Simulation summary

Crystal & Symmetry & Case & Theory & Volume [Å3/atom] & experimental value \\
\hline
hexagonal Al$_{3}$AuRh$_{2}$Zr$_{3}$ & P$\bar{6}$2m, no. 189 & - & LDA & 17.0 & - \\
hexagonal CuNiSrSi & P6$_{3}$mc, no. 186 & - & PBEsol & 18.5 & - \\
tetragonal Pt$_{3}$YP & P4mm, no. 99 & -1% biaxial strain in the (001) plane & MS-PBEl & 16.9 & - \\
hexagonal SnCu$_{3}$ & P6$_{3}$/mmc, no. 194 & - & LDA & 13.5 & SnCu3 (Cmcm): volume = 14.29 Å³/atom (293 K, diffraction) \\
orthorhombic ordered TiSi$_{0.5}$Ge$_{0.5}$ & Amm2, no. 38 & - & optB88-vdW & 15.7 & - \\
B4P3Sb & P3m1 & -0.5% uniaxial strain along [1-100] & HSE12s & 13.0 & - \\
Fr2GeCl4 & I4/mmm & - & r2SCAN+SOC & 35.4 & - \\
rhombohedral Ag$_{3}$K$_{3}$AsP & R3m, no. 160 & - & r2SCAN+D4 & 26.6 & - \\
orthorhombic PbSiO$_{4}$ & C222$_{1}$, no. 20 & - & r²SCAN & 14.9 & - \\
tetragonal Ag$_{2}$CoPd$_{3}$ & P4/mmm, no. 123 & - & PBEsol & 14.6 & - \\
SnCd3SSe3 & R3m & at 0.5 GPa & rev-vdW-DF2 & 23.8 & - \\
Mg3Ni5PdSb3 & Imm2 & - & r²SCAN & 14.8 & - \\